delafossite AgAlO2 [R-3m]; OFR2; volume per atom: 11.0 Å³/atom; vs expt.: AgAlO2 (P63/mmc): volume = 11.09 Å³/atom (diffraction)
TiVSi [P4/nmm], uniaxial strain ε = -2% along [100]; HSEsol; volume per atom: 13.9 Å³/atom